Simulation summary

- Cu8Ti in I4/mmm: r2SCAN-L (remark: doubtful: it includes the strain energy of another functional's geometry) formation energy 0.03 eV per atom
- MoPt2 in Immm, (100) surface, 6.9 Å film: DFT-r2SCAN calculated band gap 0.00 eV
- Bi2ZnO6 in P-31m, (10-11) slab, 9.7 Å thick film: PBEsol+U ionization potential 7.28 eV
- orthorhombic GeS in Pnma, sheet, 2 layers: PBE0@PBE ionization potential 5.55 eV [expt.: GeS (orthorhombic (GeS-type, Pnma)): ionisation energy = 5.7 eV (photoemission)]
- Zr2S in P63/mmc, Hf substituting for Zr, 1 in 16: DFT-PBEsol substitution energy 0.07 eV
- Sb6S4Se2Te3 in Cm, sheet, 2-layer: r2SCAN+rVV10 (remark: doubtful) electron affinity 4.38 eV
- Ga2O3 in Pbcn, (100) slab, 3.7 Å thick film: GW (G0W0@r2SCAN) calculated band gap 4.62 eV [expt.: bulk Ga2O3 (β, C2/m): optical gap = 4.7 eV (single crystal, (100) face, UV transmission)]
- ZnHgS2 in Cm, (010) slab, 7.9 Å thick film: HISS electron affinity 4.03 eV
- Al2Ag2Ba in P4/nmm, (100) slab, 4.6 Å thick film: DFT-HSE06 density of states within about 0.2 eV of the Fermi level 0.448 states/eV per atom
- Nb5S2 in I4/mmm, (110) slab, 11.8 Å thick film: BLYP calculated band gap 0.00 eV
- Bi3Se4 in R-3m: r2SCAN+D3(BJ)-ATM density of states within about 0.4 eV of the Fermi level 0.373 states/eV per atom
- Al2AgV in P4/mmm, (110) slab, 5.8 Å thick film: DFT-PBEsol net magnetic moment 0.15 μB per atom
- Ga2VZr6, (10-10) film, ca. 13 Å thick, in the ordered crystal's own setting: DFT (LDA) work function 3.90 eV
- In3Te2, (11-20) film, ~9 Å thick, outermost In replaced by Ga: DFT-r2SCAN work function 4.40 eV
- NiTi2Si2 in P4/mbm: DFT-PBEsol formation energy -0.82 eV per atom
- InScGe2O7 in C2, neutral oxygen-site vacancy (site 1 of 4), 33 atoms per supercell, pure elements as reference: DFT-HSE06 (remark: doubtful: it includes the strain energy of another functional's geometry) formation energy 3.73 eV
- Al2Ga2Mn3, (100) film, ca. 8 Å thick, in the ordered crystal's own setting: LDA+SOC density of states within about 0.2 eV of the Fermi level 0.783 states/eV per atom, largest spin moment on one atom 2.867 μB, largest orbital moment on one atom, in size 0.027 μB
- YbZn2As2 in P-3m1, (11-20) surface, 8.3 Å film: DFT-PBEsol electron affinity 3.39 eV
- Al5NP3As in Imm2, (010) slab, 5.7 Å thick film: DFT-PBEsol work function 5.09 eV
- YMgGe in I4/mmm, (001) slab, 7.6 Å thick film: WC density of states within about 0.2 eV of the Fermi level 0.188 states/eV per atom
- Li4SSe in P4/mmm, nitrogen incorporated on the sulfur sublattice, site fraction 1/4: DFT-r2SCAN lattice constant a 4.065 Å, lattice constant c 5.716 Å, mean distance from the doped site to its 8 nearest neighbours 2.332 Å, change in volume per atom -4.367 %
- LaCuO3 in R-3c, Lu substituting for La, 1 in 8: DFT (LDA) density of states within about 0.4 eV of the Fermi level 0.282 states/eV per atom
- Al4AgCuCo2 in C222: EAM (force field) (remark: doubtful: it relaxed to a cell whose proportions differ from the given one's by over 8%) bulk modulus 118 GPa
- KNa5P2 in P-6m2: DFT-PBEsol (remark: doubtful: the cell and its end members may not have kept one structure) energy of mixing from Na3P and K3P in the P63/mmc structure 50.53 meV/atom